Simulation summary

With GGA-PBEsol, we obtain for GeTe (germanium monotelluride) (#194) a volume per atom of 32.3 A^3/atom. When GeTe (Fm-3m) is measured, the volume is 27.16 Å³/atom (diffraction). With rSCAN, we obtain for InBP2 (#115) a volume per atom of 17.8 A^3/atom. Calculations on Ti3VAl2C2 (P3m1) (-1% biaxial strain in the (0001) plane) with MACE-MPA-0 (machine-learned potential) yield a volume per atom of 13.1 A^3/atom. With GGA-PBEsol, we obtain for NbMoRh6 (#187) a volume per atom of 14.0 A^3/atom. With GGA-PBE, we obtain for LaPt5 (#191) a volume per atom of 19.0 A^3/atom. When it is measured, the volume is 18.42 Å³/atom (diffraction). Calculations on rock-salt zinc sulphide (#225) with PET-OMat-S (machine-learned potential) yield a volume per atom of 16.7 A^3/atom. Measurements on ZnS (4-layer polytype, P63mc) find a volume of 19.81 Å³/atom (diffraction). Calculations on Ag2InSb (#51) with LDA yield a volume per atom of 22.1 A^3/atom. With GGA-PBEsol, we obtain for AuIn2 (#225) a volume per atom of 23.1 A^3/atom. In experiments on it, the volume is 22.91 Å³/atom (diffraction).